Compound, Symmetry, System, observed, Theory, Remark, Volume per atom [Å³/atom]
magnesium zinc titanium oxide MgZnTi2O6, #8, -, -, DFT (PBEsol), -, 11.5
InBN2, #164, -, -, r²SCAN+rVV10, -, 13.7
SiCO4, #65, 20 GPa, -, r²SCAN+rVV10, -, 6.6
Co10NiCu intermetallic, #156, -, -, EAM (force field), -, 11.2
MgGe2ZnO4, P3m1, -, -, SevenNet-l3i5 (machine-learned potential), -, 14.6
InGaPSb, #25, -, -, DFT (PBEsol), -, 26.8
beta-Si3N4, P63/m, +1.2% uniaxial strain along [1-100], "unstrained Si3N4 (P63/m): volume 10.40 Å³/atom (295 K, diffraction)", DFT (PBE), -, 10.7
Sn2GeSi3N8, #6, under biaxial strain of -2% in the (001) plane, -, DFT (PBEsol), -, 12.2
yttrium gallium oxide YGaO3, #12, -, -, DFT (PBE), -, 13.9
pyrochlore Pb2Ta2O7, Fd-3m, -, -, DFT (PBE), -, 14.4
Pt5NiGe2Si2, #8, under biaxial strain of -3% in the (001) plane, -, SevenNet-l3i5 (machine-learned potential), -, 15.0
PtIr intermetallic, #166, -, -, DFT (PBE), -, 15.0
W2MoO9, P4/mmm, -, -, DFT (PBE), -, 14.1
Ga3Al3N3As2P, #157, under biaxial strain of -2.4% in the (0001) plane, -, DFT (PBEsol), -, 15.5
PbSi3CGe3, R3m, -, -, DFT (PBEsol), -, 20.0
CsNa4 intermetallic, #71, -, -, DFT (r2SCAN), -, 52.0
Ge2SnSiO8, #6, -, -, DFT (PBEsol), -, 9.7
BaAlSiH, #156, under biaxial strain of +1% in the (0001) plane, -, DFT (PBE), -, 21.4
HfTi3Si2Ge2, Pm, -0.75% biaxial strain in the (001) plane, -, DFT (PBEsol), -, 15.5
As4OSe4Te, #8, -, -, PBE+D3(BJ), -, 22.8
K2SeO, P-6m2, -, -, SevenNet-0 (machine-learned potential), -, 28.1
KCo2Hg9 intermetallic, #191, uniaxially strained by -1% along [1-100], -, PET-OMat-S (machine-learned potential), -, 25.0
gallium aluminum arsenide GaAlAs2, #8, under biaxial strain of -1% in the (001) plane, -, GFN1-xTB (tight binding), -, 22.6
titanium tin oxide Ti2Sn3O10, #113, -, -, MACE-MPA-0 (machine-learned potential), -, 11.8
MoCoNi2, F-43m, -, -, DFT (r2SCAN), doubtful, 11.9
Ba2ZrTiO6, Fm-3m, +1% biaxial strain in the (001) plane, -, DFT (PBEsol), -, 13.7
strontium ruthenium niobium oxide Sr2RuNbO6, #87, under biaxial strain of -0.5% in the (001) plane, -, DFT (PBE), -, 12.7
rock-salt burnt lime, -, -, "volume 13.94 Å³/atom (298 K, diffraction)", r²SCAN+D3(BJ), -, 13.7
AuSbSSe, #160, -, -, LAK, -, 30.1
Pb4C3Ge, #38, -, -, PET-MAD-S 1.6 (machine-learned potential), -, 22.1
lonsdaleite (carbon), -, -, volume 5.56 Å³/atom (diffraction), rev-vdW-DF2, -, 5.7
cubic caesium tin bromide, #221, -, -, PET-MAD-S 1.6+D3(BJ) (machine-learned potential), -, 38.8